DFT results

| Crystal | Symmetry | System | measured | Method | Remark | Result |
|---|---|---|---|---|---|---|
| ordered Ga$_{2.5}$Al$_{0.5}$N$_2$P | No. 156 | -4.5% biaxial strain in the (0001) plane | - | DFT-PBE | - | lattice constant a 3.260 Å; lattice constant c 17.49 Å; density 5.092 g/cm³; mean distance to the nearest neighbour 2.015 Å; shortest distance from Ga to its first shell of neighbours 1.964 Å; longest distance from Ga to its first shell of neighbours 2.224 Å |
| Hf$_4$ZrC$_2$N$_3$ | No. 44 | -1% biaxial strain in the (001) plane | - | DFT-PBE | - | lattice constant a 3.232 Å; lattice constant b 4.543 Å; lattice constant c 16.39 Å; density 12.02 g/cm³; mean distance to the nearest neighbour 2.261 Å; shortest distance from Zr to its first shell of neighbours 2.272 Å |
| Ti2SiGe | Pmmm | -0.8% uniaxial strain along [100] | - | DFT-PBEsol | - | lattice constant a 3.597 Å; lattice constant b 3.780 Å; lattice constant c 4.365 Å; density 5.496 g/cm³; mean distance to the nearest neighbour 2.609 Å; shortest distance from Ti to its first shell of neighbours 2.609 Å |
| WCo$_7$ | No. 25 | +1% biaxial strain in the (100) plane | - | DFT-PBE | - | lattice constant a 2.561 Å; lattice constant b 4.102 Å; lattice constant c 8.794 Å; density 10.72 g/cm³; mean distance to the nearest neighbour 2.486 Å; shortest distance from Co to its first shell of neighbours 2.455 Å |
| AuNiPdSn | No. 156 | - | - | DFT-PBEsol | - | lattice constant a 3.989 Å; lattice constant c 5.133 Å; density 11.29 g/cm³; mean distance to the nearest neighbour 2.507 Å; shortest distance from Ni to its first shell of neighbours 2.492 Å; longest distance from Ni to its first shell of neighbours 2.601 Å |
| Ta$_2$NbGe$_6$ | No. 21 | - | - | DFT-PBE | - | lattice constant a 5.004 Å; lattice constant b 8.666 Å; lattice constant c 6.806 Å; density 10.02 g/cm³; mean distance to the nearest neighbour 2.683 Å |
| SiNb$_2$N$_3$ | No. 164 | - | - | DFT-PBE | - | lattice constant a 2.860 Å; lattice constant c 16.63 Å; density 7.215 g/cm³; mean distance to the nearest neighbour 2.072 Å; shortest distance from N to its first shell of neighbours 1.927 Å; longest distance from N to its first shell of neighbours 2.203 Å |
| Co4SnSb12 | Im-3 | - | - | DFT-PBE | - | lattice constant a 9.193 Å |
| RuCo | No. 166 | - | - | DFT-PBEsol | not the ground state | lattice constant a 2.581 Å; lattice constant c 12.38 Å; density 11.16 g/cm³; mean distance to the nearest neighbour 2.545 Å; shortest distance from Ru to its first shell of neighbours 2.545 Å; longest distance from Ru to its first shell of neighbours 2.581 Å |
| HfZr$_2$CN$_2$ | No. 5 | +3.6% uniaxial strain along [010] | - | DFT-PBE | - | lattice constant a 5.609 Å; lattice constant b 10.15 Å; lattice constant c 5.608 Å; density 8.851 g/cm³; mean distance to the nearest neighbour 2.282 Å; shortest distance from N to its first shell of neighbours 2.265 Å |
| LaCu2Si2 | I4/mmm | +3% uniaxial strain along [110] | unstrained LaCu2Si2 (ThCr2Si2 type, I4/mmm): a = 4.152, c = 9.932 Å (powder, 300 K, X-ray diffraction) | DFT (r2SCAN) | - | lattice constant a 4.199 Å; lattice constant c 9.783 Å; density 6.205 g/cm³; mean distance to the nearest neighbour 2.577 Å; shortest distance from La to its first shell of neighbours 3.161 Å; longest distance from La to its first shell of neighbours 3.254 Å |
| SrAl6HfO12 | C2 | -1.5% biaxial strain in the (001) plane | - | DFT-PBE | - | lattice constant a 10.21 Å; lattice constant b 8.995 Å; lattice constant c 5.916 Å; density 4.156 g/cm³; mean distance to the nearest neighbour 1.809 Å; shortest distance from O to its first shell of neighbours 1.703 Å |
| RuCo$_2$PdSi$_8$ | No. 123 | at 2 GPa | - | DFT-PBE | - | lattice constant a 3.784 Å; lattice constant c 11.74 Å; density 5.431 g/cm³; mean distance to the nearest neighbour 2.336 Å; shortest distance from Si to its first shell of neighbours 2.288 Å; longest distance from Si to its first shell of neighbours 2.676 Å |
| Sn3Ge5Si4 | P3m1 | - | - | DFT-PBEsol | - | lattice constant a 4.083 Å; lattice constant c 20.36 Å; density 4.698 g/cm³; mean distance to the nearest neighbour 2.468 Å |
| beta-GaAlO$_3$ | - | -2% biaxial strain in the (001) plane | - | DFT-PBEsol | - | lattice constant a 11.87 Å; lattice constant b 2.940 Å; lattice constant c 5.792 Å; density 4.891 g/cm³; mean distance to the nearest neighbour 1.801 Å; shortest distance from O to its first shell of neighbours 1.756 Å |
| orthorhombic SrSnO$_3$ | No. 62 | +1% uniaxial strain along [010] | SrSnO3 (Pnma): a = 4.033 Å (on the paper's own axes); unstrained SrSnO3 (perovskite, Pnma): density 6.434 g/cm³ (from unit-cell volume) | DFT-PBE | - | lattice constant a 5.799 Å; lattice constant b 8.262 Å; lattice constant c 5.759 Å; density 6.122 g/cm³; mean distance to the nearest neighbour 2.181 Å; shortest distance from Sr to its first shell of neighbours 2.522 Å |
| ordered W$_{0.5}$Mo$_{0.5}$N | No. 25 | - | - | DFT-PBEsol | - | lattice constant a 2.846 Å; lattice constant b 2.852 Å; lattice constant c 4.939 Å; density 12.75 g/cm³; mean distance to the nearest neighbour 2.162 Å; shortest distance from W to its first shell of neighbours 2.148 Å |
| Sr$_2$Ca$_2$V$_3$O$_{10}$ | No. 139 | - | - | PBE+U | - | lattice constant a 3.942 Å; lattice constant c 27.27 Å |
| ZnCdAl4Se8 | C2 | - | - | DFT (r2SCAN) | - | lattice constant a 8.032 Å; lattice constant b 10.87 Å; lattice constant c 8.044 Å; density 4.339 g/cm³; mean distance to the nearest neighbour 2.419 Å; β of the conventional cell 90.04 ° |
| MnP-type PdGe | - | +2% biaxial strain in the (010) plane | PdGe (Pnma): a = 5.8, b = 3.5 Å (powder, X-ray diffraction, on the paper's own axes) | DFT-PBEsol | - | lattice constant a 5.823 Å; lattice constant b 3.455 Å; lattice constant c 6.323 Å; density 9.349 g/cm³; mean distance to the nearest neighbour 2.496 Å; shortest distance from Pd to its first shell of neighbours 2.496 Å |
| LiNbO$_3$ | No. 12 | - | LiNbO3 (trigonal, R3c): density 4.64 g/cm³ (X-ray density) | DFT-PBEsol | - | lattice constant a 5.026 Å; lattice constant b 9.624 Å; lattice constant c 5.047 Å; density 4.110 g/cm³; mean distance to the nearest neighbour 1.968 Å; β of the conventional cell 101.8 ° |
| K$_4$Sb$_2$O$_5$ | No. 38 | - | - | DFT-PBE | - | lattice constant a 6.484 Å; lattice constant b 3.881 Å; lattice constant c 18.93 Å; density 3.345 g/cm³; mean distance to the nearest neighbour 2.252 Å; shortest distance from K to its first shell of neighbours 2.671 Å |
| Ge3Si3N8 | Pm | +2% uniaxial strain along [001] | - | DFT-PBE | - | lattice constant a 7.864 Å; lattice constant b 3.011 Å; lattice constant c 8.058 Å; density 4.192 g/cm³; mean distance to the nearest neighbour 1.785 Å; shortest distance from N to its first shell of neighbours 1.753 Å |
| MoIrO$_6$ | No. 123 | at 20 GPa | - | DFT-PBE | - | lattice constant a 3.693 Å; lattice constant c 7.399 Å; density 6.320 g/cm³; mean distance to the nearest neighbour 1.844 Å; shortest distance from Mo to its first shell of neighbours 1.840 Å; longest distance from Mo to its first shell of neighbours 1.847 Å |
| KNbO3 | Pm | - | KNbO3 (Pm): a = 4.046 Å (nanostructure, 298 K, diffraction, on the paper's own axes); KNbO3 (orthorhombic, Amm2): density 4.617 g/cm³ | DFT-PBEsol | - | lattice constant a 4.012 Å; lattice constant b 3.961 Å; lattice constant c 4.035 Å; density 4.661 g/cm³; mean distance to the nearest neighbour 2.075 Å; β of the conventional cell 90.17 ° |
| Ru$_4$RhCoAl$_6$ | No. 99 | +1.5% biaxial strain in the (001) plane | - | DFT-PBEsol | - | lattice constant a 4.247 Å; lattice constant c 8.773 Å; density 7.638 g/cm³; mean distance to the nearest neighbour 2.570 Å; shortest distance from Rh to its first shell of neighbours 2.589 Å; longest distance from Rh to its first shell of neighbours 2.596 Å |
| BaZrNi$_{10}$ | No. 191 | -1% biaxial strain in the (0001) plane | - | DFT-PBE | - | lattice constant a 4.855 Å; lattice constant c 8.077 Å; density 8.212 g/cm³; mean distance to the nearest neighbour 2.487 Å; shortest distance from Ni to its first shell of neighbours 2.401 Å; longest distance from Ni to its first shell of neighbours 2.803 Å |
| PbCd5S3Se3 | Cm | - | - | DFT-PBEsol | - | lattice constant a 15.41 Å; lattice constant b 4.279 Å; lattice constant c 10.29 Å; density 5.508 g/cm³; mean distance to the nearest neighbour 2.571 Å; β of the conventional cell 101.6 ° |
| Dy$_3$LaCo$_2$Al$_6$ | No. 194 | - | - | DFT-PBE | - | lattice constant a 8.985 Å; lattice constant c 7.140 Å |
| Ni$_5$Al$_3$ | No. 65 | -1% biaxial strain in the (001) plane | unstrained Ni5Al3 (Cmmm): density 6.7 g/cm³ | DFT-PBEsol | - | lattice constant a 6.515 Å; lattice constant b 7.315 Å; lattice constant c 3.757 Å; density 6.944 g/cm³; mean distance to the nearest neighbour 2.413 Å; shortest distance from Ni to its first shell of neighbours 2.371 Å |
| SnBi$_4$Te$_7$ | No. 164 | - | a = 4.392 Å (trigonal) | rev-vdW-DF2 | - | lattice constant a 4.438 Å; lattice constant c 24.13 Å; density 7.453 g/cm³; mean distance to the nearest neighbour 3.125 Å; shortest distance from Sn to its first shell of neighbours 3.170 Å; longest distance from Sn to its first shell of neighbours 3.170 Å |
| YbSnWO$_6$ | No. 99 | - | - | DFT-PBEsol | - | lattice constant a 3.862 Å; lattice constant c 8.021 Å; density 7.935 g/cm³; mean distance to the nearest neighbour 1.979 Å; shortest distance from W to its first shell of neighbours 1.857 Å; longest distance from W to its first shell of neighbours 1.933 Å |